trigonal Mo1 S1 Se3 W1 in P3m1, no. 156, under biaxial strain of +2% in the (0001) plane, other dimensions fixed by PBE0@PBE => calculated VBM–CBM gap 1.8 eV
InGa3Al2P6 in Cm, +2.4% biaxial strain in the (100) plane, other dimensions held by HSE06@PBE => calculated VBM–CBM gap 1.8 eV
monoclinic ordered Cd0.25Zn0.75O in Cm, no. 8, at the lattice parameters of MgZn3O4 by DFT-r2SCAN => calculated VBM–CBM gap 0.8 eV [experiment: Cd0.25Zn0.75O (alloy, P63mc): band gap 2.46 eV (film, near-band-edge luminescence)]
orthorhombic Al1 B1 P2 in Pmm2, no. 25 by rev-vdW-DF2 => calculated VBM–CBM gap 0.4 eV
monoclinic Ge2 Ni3 Pd1 Si2 in Pm, no. 6, ε_biax = -1.5% in the (010) plane by DFT (LDA) => calculated VBM–CBM gap 0.0 eV
trigonal Mo1 Se1 Te3 W1 in P3m1, no. 156, under 2 GPa by GW (G₀W₀@PBE) (remark: doubtful) => calculated VBM–CBM gap 0.8 eV
KLaZr2O6 in Pmm2, on the lattice of KLaTi2O6 by DFT-HSE06 => calculated VBM–CBM gap 5.1 eV
MgPdO2 in R-3m by DFT-HSE06 => calculated VBM–CBM gap 0.0 eV
TiTa2NbC4 in C2/m, -1% uniaxial strain along [100] by DFT-PBEsol => calculated VBM–CBM gap 0.0 eV
monoclinic As4 Ba1 Ca1 Mg4 in P2/m, no. 10 by DFT-PBE => calculated VBM–CBM gap 1.1 eV
tetragonal Al2 Ir1 in P4/mmm, no. 123, +0.5% uniaxial strain parallel to [110] by DFT-PBEsol => calculated VBM–CBM gap 0.0 eV
cubic B4 P3 Sb1 in P-43m, no. 215, ε_biax = +3% in the (110) plane by HSE06@PBE => calculated VBM–CBM gap 1.3 eV